Simulation summary

Ge8S3Se2Te3 [C2/m], at 3 GPa by PBE0 -> calculated band gap 0.69 eV
K$_2$S$_3$ (dipotassium trisulfide) [Cmc2$_1$] by HSE06@PBE -> calculated band gap 2.30 eV
CdI2-type manganous iodide, at 2 gigapascals by r²SCAN (remark: not the ground state) -> calculated band gap 1.68 eV [experiment: MnI2 (P-3m1): band gap = 4.4 eV (film, 1 layer, scanning tunnelling microscopy and spectroscopy)]
Zn$_2$PBr, 2D sheet, uniaxial strain of +0.75% parallel to the shortest primitive vector by revPBE+SOC -> calculated band gap 0.36 eV